First-principles data

When monoclinic Cs2PtIClBr2 [Pm] is calculated with r2SCAN+D3(BJ), the total (electronic + ionic) dielectric constant is 5.

We ran r2SCAN+D3(BJ) on a neutral Pd vacancy defect (Vac_Pd) in tetragonal Mg3Pd4Al [I4/mmm] (32-atom simulation cell) and found that its density of electronic states g(E) within roughly 0.4 eV on either side of the Fermi level is 0.363 states/eV per atom.

We ran r2SCAN+D3(BJ)-ATM+SOC on a neutral Sr vacancy defect (Vac_Sr) (next to 4 Cu and 10 Sn) in monoclinic Sr3Cu2Sn7 [P2/m] (24-atom simulation cell) and found that its density of electronic states g(E) within roughly 0.4 eV on either side of the Fermi level is 0.409 states/eV per atom.

We ran DFT (PBEsol) on a Si-on-As substitution (Si_As) (site 6 of 6) in monoclinic GaAlBAs3 [Pm] (1 out of 24) and found that its substitution energy is 0.7 eV.

When hexagonal Y8Ni [P-62m] is calculated with DFT (PBEsol), the bulk modulus K is 47 GPa.

We ran DFT-LDA on a (110) slab of tetragonal Cr3Si4 [I4/mmm] (slab thickness = 6.4 Å) and found that its vacuum work function is 4.7 eV.

When a (110) slab of tetragonal Sc5PdGa4 [P4/mmm] (slab thickness = 7.0 Å) is calculated with r2SCAN meta-GGA, the surface formation energy is 1.3 J m-2.

We ran r2SCAN meta-GGA on LuRhSn [P31m] and found that its density of electronic states g(E) within roughly 0.4 eV on either side of the Fermi level is 0.517 states/eV per atom.

When a Ge-on-In substitution (Ge_In) in tetragonal Ca2Au3InAl4 [P-4m2] (1 out of 4) is calculated with OFR2 (remark: doubtful: it includes the strain energy of another functional's geometry), the substitution energy is -0.1 eV.

We ran mBEEF on orthorhombic LaCu2AsP [Cmcm] (remark: doubtful: it includes the strain energy of another functional's geometry) and found that its ΔH_mix relative to LaCu2P2 (I4/mmm) and LaCu2As2 (I4/mmm) is 2.386 meV/atom.

We ran HLE16 on a (010) slab of orthorhombic Ag2SnSe3 [Cmc21] (slab thickness = 3.7 Å) and found that its electron affinity (EA) is 5.1 eV.

We ran rVV10 on triclinic C7NH3S [P1] (remark: doubtful: this method may have relaxed the cell to another structure than the given one) and found that its mean atomic volume is 11 Å³/atom. When C7NH3S (P1) is measured, the volume is 10.49 Å³/atom (diffraction).

We ran DFT (PBEsol) on PtPd2Al [I4/mcm] and found that its ΔH_f is -0.7 eV per atom.

When a (10-11) slab of rhombohedral Pd2CuIn4 [R-3m] (slab thickness = 7.3 Å) is calculated with HSE06 hybrid DFT, the density of electronic states g(E) within roughly 0.2 eV on either side of the Fermi level is 0.339 states/eV per atom.

We ran r2SCAN+rVV10 on WCo8 [I4/mmm] and found that its magnetic moment is 1.4 μB per atom.

When a neutral Ga-on-Ge antisite in CaRh3GaGe [P-6m2] (36-atom cell, from the pure elements) is calculated with vdW-DF-C09 (remark: doubtful: it includes the strain energy of another functional's geometry), the ΔE_f is 0.2 eV.

When a (0001) slab of hexagonal Mg2PdAl [P63/mmc] (slab thickness = 17.2 Å) is calculated with r2SCAN+SOC, the vacuum work function is 3.1 eV.

When a Pb-on-Al substitution (Pb_Al) in monoclinic Sc4InAlN6 [P2/m] (1 out of 4) is calculated with r2SCAN+rVV10+SOC (remark: doubtful: it includes the strain energy of another functional's geometry), the substitution energy is 5.8 eV.

We ran DFT (PBEsol) on Sb substituting for Co in V3Co [Pm-3n] (1 in 8) and found that its substitution energy is 1.0 eV.

We ran HSE12s on the (10-11) surface of WPd4 [R-3m] (9.5 Å film) and found that its vacuum work function is 4.7 eV.

We ran DFT (PBEsol) on a (010) slab of monoclinic Ni3Te2Se4 [C2/m] (slab thickness = 5.5 Å) and found that its density of electronic states g(E) within roughly 0.2 eV on either side of the Fermi level is 0.612 states/eV per atom.

When an As-on-Se substitution (As_Se) (site 4 of 5) in triclinic Mo4ReS5Se5 [P1] (1 out of 10) is calculated with TM (remark: doubtful: the cells may differ in a second way, such as a distortion that only some of them made, so their differences needn't come from the stated change), the density of electronic states g(E) within roughly 0.4 eV on either side of the Fermi level is 0.124 states/eV per atom, the near-E_F spin polarization is 12.77 %, the net spin magnetisation per cell is 0.918 μ_B and the maximum spin magnetic moment on a single atom is 0.356 μ_B.

We ran TASK on tetragonal LiBaBi [P4/nmm] and found that its theoretical smallest valence-to-conduction band gap at the same k-point is 1.175 eV.

When hexagonal YbPdPb [P-62m] is calculated with mBEEF, the density of electronic states g(E) within roughly 0.4 eV on either side of the Fermi level is 0.417 states/eV per atom.

When Pt4Cu5 [I4/mmm] is calculated with DFT (PBEsol), the ΔH_f is -0.1 eV per atom.

We ran DFT (PBEsol) on a (100) slab of orthorhombic RuAl2 [Fddd] (slab thickness = 10.6 Å) and found that its vacuum work function is 4.6 eV.

We ran HSE06 hybrid DFT on a (001) slab of orthorhombic mercuric sulfide [Pmmn] (slab thickness = 12.4 Å) and found that its theoretical smallest valence-to-conduction band gap at the same k-point is 0.225 eV. When bulk HgS (P3121) is measured, the band gap is 2.1 eV (red form).

When In3Al2Ga2P2As5 [Cm] is calculated with MACE-MPA-0 (machine-learned potential), the ΔH_f is -0.3 eV per atom.

We ran r2SCAN meta-GGA on monoclinic Y2C3N6 [C2/m] and found that its unit-cell parameter a is 14.29 Å, its unit cell dimension b is 3.775 Å, its unit cell dimension c is 5.225 Å, its theoretical density is 3.529 g/cm³, its mean nearest-neighbour distance is 1.426 Å and its β (conventional cell) is 95.91 degrees.

When hexagonal Ti2Nb2GaC3 [P63/mmc] is calculated with PBEsol+DMFT, the maximum dynamically screened moment of a d shell in the paramagnetic state is 0.098 μ_B and the largest instantaneous d-electron local moment is 1.655 μ_B.

When the (100) surface of TiNb [P4/nmm] (13.0 Å film) is calculated with r2SCAN meta-GGA, the mean nearest-neighbour distance is 2.757 Å, the slab thickness d between the centres of the outermost atoms is 11.23 Å and the shortest interatomic distance is 2.688 Å.

We ran PET-MAD-S 1.6 (machine-learned potential) on SrPS4 [P-1] (remark: without LO-TO splitting) and found that its highest optical phonon frequency at Γ is 608 1/cm.